First-principles data

delta-Y₂S₃ [P2₁/m]; BEEF-vdW; calculated electronic band gap 1.68 eV; vs expt.: band gap = 2.58 eV (monoclinic)
tetragonal TlS [I4/mcm]; DFT-HSE06; calculated electronic band gap 1.55 eV; vs expt.: band gap = 0.94 eV (thermal gap from electrical transport)